vdW-DF2 run on EuPd2Si2 (I4/mmm) (remark: in its own antiferromagnetic order) finished: magnetic moment = 0.00 Bohr magnetons per atom
PBE0 run on orthorhombic CsPbBr3 finished: elastic stiffness coefficient c33 = 21.5 GPa, elastic stiffness coefficient c44 = 5.4 GPa, elastic stiffness coefficient c66 = 6.5 GPa
RPBE run on Mn4Nb2O9 (P-3c1) (remark: in its own antiferromagnetic order) finished: magnetic moment = 0.00 Bohr magnetons per atom
r2SCAN+rVV10 run on kosmochlor (NaCrSi2O6) finished: E_form = -2.82 eV atom⁻¹
revTPSS run on LaAl (Cmcm) finished: E_form = -0.41 eV atom⁻¹
r2SCAN, corrected for spin-orbit coupling run on vacancy-ordered layered perovskite Cs3Bi2Br9 finished: calculated minimum direct band gap = 2.11 eV [expt.: band gap = 2.5 eV]
r²SCAN run on zinc-blende CdTe finished: E_form = -0.57 eV atom⁻¹ [expt.: formation enthalpy = -22.1 kcal/mol (zincblende)]
r²SCAN run on K2SiO3 (P21/c) finished: E_coh = 5.00 eV atom⁻¹
r2SCANh run on Ba(N3)2 (P2_1/m) finished: V/N = 16.2 Å^3/atom
MS2 run on alpha-Zn3P2 finished: a-axis length = 8.009 Å, unit-cell parameter c = 11.255 Å [expt.: a = 8.12, c = 11.47 Å (D5_9 type)]
rev-vdW-DF2 run on wurtzite AlN (P6_3mc) finished: G_iso = 122 GPa, effective isotropic Young modulus Y = 304 GPa, isotropic transverse contraction ratio = 0.243, elastic stiffness coefficient c11 = 380 GPa, elastic stiffness coefficient c12 = 131 GPa, elastic stiffness coefficient c13 = 99.5 GPa [expt.: shear modulus = 137 GPa (ceramic, 298 K), Young's modulus = 330 GPa (substrate ceramic), Poisson's ratio = 0.25 (ceramic, hot-pressed), C11 = 419 GPa (wurtzite, ultrasonics), C12 = 148.5 GPa (single crystal, 300 K), C13 = 100 GPa (wurtzite, 300 K)]
RPBE run on orthorhombic Ba2YCu3O7 finished: E_form = -1.65 eV atom⁻¹ [expt.: formation enthalpy = -2660 kJ/mol, or -2.12 eV/atom (solution calorimetry)]